Simulation summary

r2SCAN run on Gd3Al5O12 in Ia-3d finished: lowest optical phonon frequency at Γ = 92 cm^-1
r2SCAN run on orthorhombic HfTi2N2 in Immm finished: bulk modulus B = 213 GPa
r2SCAN run on trigonal Zr2O in P-31m finished: volumetric mass density = 6.91 g/cm^3, signed distance to the hull of all other phases (positive above) = -3 meV per atom, E_coh = 6.73 eV per atom, Fermi-level density of states = 0.33 per eV per atom
r2SCAN run on half-Heusler LaPdBi finished: rigidity modulus = 35 GPa, modulus of elasticity in tension = 90 GPa; vs lab value: Young's modulus = 83 GPa (half-Heusler, polycrystal, spark plasma sintered, PEM)
r2SCAN run on tetragonal CoNi2Pd in P4/mmm finished: V/N = 11.9 A^3/atom
r2SCAN+rVV10 run on thortveitite (Sc2Si2O7) in C2/m finished: rigidity modulus = 78 GPa, modulus of elasticity in tension = 205 GPa; vs lab value: Young's modulus = 229 GPa (beta (type C), ceramic, 300 K, nanoindentation)
r2SCAN run on rhombohedral BaTi2VCo3Sb4 in R3m finished: V/N = 20.3 A^3/atom
r2SCAN run on monoclinic NbO2 in P21/c finished: electron mean free path–resistivity product λρ_0 = 21.8 10⁻¹⁶ Ω m², (ρλ)_min (best transport axis) = 17.4 10⁻¹⁶ Ω m², ρ_0λ along the worst transport axis = 32.8 10⁻¹⁶ Ω m², spin polarization P of the electric current (P < 0 for minority spin) = 0.00 %